DFT results

PBE gives Zr2CSn MAX phase (space group P63/mmc) (remark: without LO-TO splitting) an ω$_{max}$(Γ) of 548 cm-1. r²SCAN+SOC gives tetragonal ordered Ba$_{0.5}$Ca$_{0.5}$TiO$_{3}$ (space group P4/mmm, #123) (+2% uniaxial strain along [001], other dimensions held) an energy difference ΔE with respect to the unstrained lattice of 4.770 meV/atom and a stress along the uniaxial loading direction (positive for tension) of 6.104 GPa. PBE gives trigonal Tl$_{2}$CO (space group P3m1, #156) (on the lattice of In2CO) an average DOS within approximately ±0.2 eV of the Fermi level of 0.195 states/eV per atom and an avg. Fermi velocity v$_{F}$ of 5.168 10⁵ m/s. PBEsol gives galena (lead sulfide) an atomic volume of 25.6 A^3/atom. Experiment gives it a volume of 25.91 Å³/atom (150 K, diffraction). PBE+D3(BJ) predicts that tetragonal strontium oxide (space group P4/nmm, #129) has a calculated direct band gap of 3.230 eV. Measurements on SrO (phase not stated) find a smallest direct gap of 5.79 eV (2 K, at X). LDA gives rhombohedral SnPb$_{4}$SeTe$_{4}$ (space group R3m, #160) (remark: doubtful) a m$_{h}$* (harmonic average over directions) of 0.082 m0. r²SCAN gives rocksalt titanium carbide (at 10 GPa) an average DOS within approximately ±0.2 eV of the Fermi level of 0.126 states/eV per atom and a T$_{m}$ of 3538 K. In the lab, TiC (δ, B1 type, Fm-3m) at ambient pressure shows a melting point of 3150 °C (congruent). HSE06@PBE predicts that c-zirconia has a calculated electronic band gap of 5.47 eV. Experimentally, it has a band gap of 5.8 eV (cubic fluorite, indirect).